Simulation summary

MS-PBEl run on Li2UN2 in P-3m1 finished: density of states within about 0.4 eV of the Fermi level = 0.778 states/eV per atom, spin polarisation near the Fermi level = 75.75 %, largest spin moment on one atom = 1.896 μB
r2SCAN meta-GGA run on ordered In0.5Al0.5P0.5Sb0.5 in P2221, Sn-for-Sb substitution, 1-in-8 replacement finished: lattice constant a = 6.020 Å, lattice constant b = 6.083 Å, lattice constant c = 5.960 Å, mean distance from the doped site to its 4 nearest neighbours = 2.692 Å, change in volume per atom = 0.060 %
DFT-LDA run on TiNi5Cu2(1 0 0) surface in I4/mmm, film thickness 9.0 Å finished: work function = 4.55 eV
PET-OMat-S (machine-learned potential) run on InAl7As7Sb in Cm, neutral Al-on-As antisite (site 1 of 7), 48-atom cell, from the pure elements finished: defect formation energy = 3.30 eV
optPBE-vdW run on Y2LuNi3In3 in Amm2 (remark: doubtful: it includes the strain energy of another functional's geometry) finished: energy of mixing from YNiIn and LuNiIn in the P-62m structure = 0.955 meV/atom
HSE06 hybrid DFT run on alpha-LiMgN in F-43m, Cd-for-Li substitution, 1-in-16 replacement finished: computed widest gap near the Fermi level = 2.905 eV, computed gap between filled and empty levels = 0.000 eV; vs experiment: undoped LiMgN (alloy, Fm-3m): band gap 3.2 eV (photoacoustic spectroscopy)
EV93 run on LiRaFeF6(11-20) surface in P312, film thickness 5.3 Å finished: largest spin moment on one atom = 4.153 μB
r2SCAN meta-GGA run on Zr4AuAs(1 0 1) surface in P4/mcc, film thickness 8.4 Å finished: density of states within about 0.2 eV of the Fermi level = 0.936 states/eV per atom
r²SCAN+rVV10 run on rhombohedral LaNiO3, Pb-for-Ni substitution, 1-in-8 replacement finished: density of states within about 0.4 eV of the Fermi level = 0.245 states/eV per atom
r2SCAN meta-GGA run on ordered CoGa0.75Al0.25 in P4/mmm finished: bulk modulus = 202 GPa
r2SCAN meta-GGA run on Ba2Ir3O9 in I23, Co-for-Ir substitution, 1-in-6 replacement finished: density of states within about 0.4 eV of the Fermi level = 0.398 states/eV per atom, spin polarisation near the Fermi level = -15.45 %, net spin moment of the cell = 1.999 μB, largest spin moment on one atom = 0.768 μB
GGA-PBEsol run on NbMoGe4 in C2/m, Cr-for-Mo substitution, 1-in-6 replacement finished: density of states within about 0.4 eV of the Fermi level = 0.342 states/eV per atom
HSE06 hybrid DFT run on Pt5Al3 in Pbam, Co-for-Pt substitution (next to 5 Al and 7 Pt), 1-in-20 replacement finished: density of states within about 0.4 eV of the Fermi level = 0.214 states/eV per atom
GGA-PBEsol run on KLuO2 in R-3m, neutral Lu vacancy, 28-atom supercell finished: net spin moment of the cell = 2.988 μB, largest spin moment on one atom = 0.250 μB
WC run on TiNiP(0 0 1) surface in Pnma, film thickness 6.9 Å finished: work function = 3.34 eV
HSE06 hybrid DFT run on CaRu2BSnSi in P4mm finished: computed band gap = 0.00 eV
BEEF-vdW run on MgZn2O3 in Cc, (010) surface, 9.6 Å film finished: electron affinity = 4.00 eV
r²SCAN+rVV10 run on LaNi2Al3 in P6/mmm, neutral Al on the Ni site, 54-atom supercell finished: density of states within about 0.4 eV of the Fermi level = 0.568 states/eV per atom
GGA-PBEsol run on CuCdGaS3 in Cm, (010) surface, 7.7 Å film finished: surface energy = 0.44 J/m2
DFT-LDA run on MgCu2Zn10 in P-1, neutral Mg on the Cu site, 26-atom supercell, referenced to the pure elements (remark: doubtful: it includes the strain energy of another functional's geometry) finished: defect formation energy = 0.58 eV
HSE06 hybrid DFT run on YCo4Sn6(0 0 1) surface in I-42m, film thickness 13.9 Å (remark: doubtful: it includes the strain energy of another functional's geometry) finished: surface energy = 1.15 J/m2
r2SCAN meta-GGA run on SrFe2PAs in I4mm, Pb-for-As substitution, 1-in-5 replacement finished: substitution energy = 2.63 eV
DFT-LDA run on Y3ScAg2(1 0 1) surface in P4/mmm, film thickness 6.8 Å finished: work function = 2.79 eV
GGA-PBEsol run on Zr6MnCu in Cmmm finished: computed band gap = 0.00 eV
optB88-vdW run on BaAuZn2Ga in I4mm finished: density of states within about 0.4 eV of the Fermi level = 0.492 states/eV per atom
GGA-PBEsol run on Cr2Ta2C3 in C2/m finished: density of states within about 0.2 eV of the Fermi level = 0.476 states/eV per atom, shear modulus (Hill average) = 172.9 GPa, Young's modulus (Hill average) = 427.2 GPa, Poisson's ratio (Hill average) = 0.235, longitudinal speed of sound in a polycrystal = 6.684 km/s, transverse speed of sound in a polycrystal = 3.933 km/s
HISS run on hexagonal LaH3O3(0001) surface, film thickness 3.8 Å finished: ionization energy = 7.63 eV
GAM run on NbRuN in P4/nmm finished: density of states within about 0.4 eV of the Fermi level = 0.740 states/eV per atom
BEEF-vdW run on ordered PtSe1.6Te0.4 in P-1, Cl-for-Se substitution (site 1 of 4), 1-in-16 replacement finished: substitution energy = 0.23 eV
r2SCAN meta-GGA run on In9Sn2Bi in P4/mmm, neutral In-on-Sn antisite, 24-atom cell finished: mean outward shift of the defect site's first shell of neighbours = -0.010 Å
r2SCAN meta-GGA run on Ba5Sb4(0 0 1) surface in Cmce, film thickness 18.0 Å finished: surface energy = 0.41 J/m2
HSE06 hybrid DFT run on Sr4YSe5 in I4/m, S-for-Se substitution (next to 4 Sr and 2 Y), 1-in-15 replacement finished: substitution energy = -0.11 eV